Simulation summary

BaSrZr2O6 (Pmma, No. 51), ordered, space group Pmma, 67% unlike pairs
functional: GGA-PBEsol
highest zone-centre vibration of the computed cell: 788.2 cm⁻¹
energy relative to the Imm2 order: 2.420 meV/atom

TaVAl6 (Cmmm, No. 65), biaxial ε_∥ = -1%, (010) plane
functional: PET-OMat-S (machine-learned potential)
energy relative to the unstrained cell: 2.958 meV/atom
mean in-plane stress, positive in tension: -3.179 GPa

TaNi5 (P-62m, No. 189)
functional: EAM (force field)
elastic constant C44: 67.26 GPa
Poisson's ratio (Hill average): 0.321
longitudinal speed of sound in a polycrystal: 5.084 km/s
transverse speed of sound in a polycrystal: 2.608 km/s
elastic Debye temperature: 384.0 K

FeRhPtAu5 (Pmm2, No. 25)
functional: rev-vdW-DF2
density of states within about 0.2 eV of the Fermi level: 0.665 states/eV per atom
spin polarisation near the Fermi level: -40.57 %
largest spin moment on one atom: 3.140 μB

MgCoNi3O8 (R-3m, No. 166)
functional: HISS
volume: 9.9 Å³/atom

WRuNi2Ge2 (P4mm, No. 99)
functional: GGA-PBEsol
density of states within about 0.2 eV of the Fermi level: 0.980 states/eV per atom
spin polarisation near the Fermi level: -17.89 %
largest spin moment on one atom: 0.400 μB

Cd3HgSe4 (Pm-3m)
functional: r²SCAN
density of states within about 0.2 eV of the Fermi level: 0.174 states/eV per atom

YAl2GaN4 (Cmmm, No. 65), constrained to the ScAl2GaN4 lattice
functional: revTPSS
electron effective mass: 0.40 m_e

C2CuN2Se2 (C2/m, No. 12)
functional: DFT-LDA
density of states within about 0.2 eV of the Fermi level: 0.345 states/eV per atom
largest spin moment on one atom: 0.000 μB

ordered Ga0.25Al0.75P (Pmm2, No. 25), biaxial ε_∥ = -1.5%, (100) plane
functional: GW (G0W0 from r2SCAN)
calculated smallest direct gap: 2.284 eV

Pt4AuNi5 (P4/mmm, No. 123)
functional: DFT-LDA
magnetic moment: 0.33 μB/atom

ScAuAl (P-62c, No. 190), biaxial ε_∥ = -1.6%, (10-10) plane
functional: PET-OMat-S (machine-learned potential)
energy relative to the unstrained cell: 4.819 meV/atom
mean in-plane stress, positive in tension: -2.745 GPa

Ga4NAs3 (Cm)
functional: DFT-LDA
density of states within about 0.2 eV of the Fermi level: 0.054 states/eV per atom

Cr3Sn (Pm-3n, No. 223)
functional: r²SCAN
density: 8.497 g/cm³
mean distance to the nearest neighbour: 2.447 Å
lattice constant a: 4.753 Å
mean distance from the Cr site to its 14 nearest neighbours: 2.762 Å

ordered Na0.25Li0.75O (P-1, No. 2), ordered, space group P-1, 44% unlike pairs
functional: GGA-PBEsol
remark: doubtful: the cells may differ in a second way, such as a distortion that only some of them made, so their differences needn't come from the stated change
density: 2.213 g/cm³
mean distance to the nearest neighbour: 1.762 Å

ReMo2PtSe8 (P2/m)
functional: r2SCAN+rVV10
volume: 21.0 Å³/atom

FePtAl (P63/mmc)
functional: MACE-MPA-0 (machine-learned potential)
remark: without LO-TO splitting
highest zone-center phonon: 311 cm-1

Pb2MoWO8 (I-4, No. 82), constrained to the Ba2MoWO8 lattice
functional: AM05
calculated band gap: 3.30 eV

Hg2SiS4 (I-42m, No. 121)
functional: GGA-PBEsol
lowest optical phonon at the zone centre (negative if imaginary): 32.41 cm⁻¹
mean electronic relative permittivity: 7.261
long-wavelength refractive index (mean over directions): 2.695

ZnTe (P6_3mc, No. 186), initial structure: P63mc, variant 2
functional: r²SCAN
volume: 28.6 Å³/atom
expt.: ZnTe (F-43m): volume 28.22 Å³/atom (diffraction)

Ta7Ni6 (R-3m)
functional: PET-OMat-S (machine-learned potential)
bulk modulus: 201 GPa

ScBr2I (C2/m, No. 12), biaxial ε_∥ = +1.2%, (001) plane
functional: PET-MAD-S 1.6+D3(BJ) (machine-learned potential)
energy relative to the unstrained cell: 1.416 meV/atom
mean in-plane stress, positive in tension: 0.553 GPa

Sr3Ta2TiO9 (P-3m1, No. 164), -2.4% strain applied along the [11-20] axis
functional: SevenNet-l3i5 (machine-learned potential)
energy relative to the unstrained cell: 4.059 meV/atom
uniaxial stress, positive in tension: -4.141 GPa

SrEu2Al6Ge6 (P-31m)
functional: PET-OMat-S (machine-learned potential)
volume: 22.8 Å³/atom

CrBrI2 (Amm2, No. 38)
functional: rVV10
remark: not the ground state; doubtful
electron effective mass: 0.70 m_e

YGe2 (I4/mmm, No. 139)
functional: DFT-LDA
density of states within about 0.2 eV of the Fermi level: 0.655 states/eV per atom
mean Fermi velocity: 5.062 10⁵ m/s

Fe5Pt4Ni (P4/mmm, No. 123)
functional: r²SCAN
volume: 13.4 Å³/atom

C10ZnMn2O10 (P-1)
functional: rVV10
calculated smallest direct gap: 2.994 eV

Ni2Cu2In5Bi (P3m1, No. 156)
functional: HSE12s+SOC
calculated band gap: 0.00 eV

Hg3Zn5S7Se (P3m1, No. 156)
functional: GGA-PBEsol
remark: doubtful: the gap is so narrow that the bands may be inverted
electron effective mass: 0.07 m_e

Zn5CdGeO8 (Immm, No. 71)
functional: GGA-PBEsol
onset of strong absorption (10 per μm): 3.114 eV
reflectance at 589 nm: 17.23 %
refractive index at 589 nm: 2.418
extinction coefficient at 589 nm: 0.041
refractive index at 193 nm: 2.168
extinction coefficient at 193 nm: 0.706

MnWC2 (P6_3/mmc, No. 194), constrained to the MnWN2 lattice
functional: GGA-PBEsol
remark: doubtful
spin polarisation near the Fermi level: 15.82 %
largest spin moment on one atom: 0.413 μB